{"formula": "Mn₃Pb", "sg": "P6₃/mmc, #194", "xc": "AM05", "volume [Å³/atom]": 13.9}
{"formula": "FeS (ferrous sulfide)", "sg": "P4/nmm, #129", "xc": "rVV10", "volume [Å³/atom]": 16.4, "lab value": "volume = 16.98 Å³/atom (diffraction)"}
{"formula": "InGa₃NAs₃", "sg": "Pm, #6", "xc": "DFT-HSE06", "volume [Å³/atom]": 20.7}
{"formula": "Pb₄CdTe₅", "sg": "I4/mmm, #139", "xc": "BLYP", "volume [Å³/atom]": 37.2}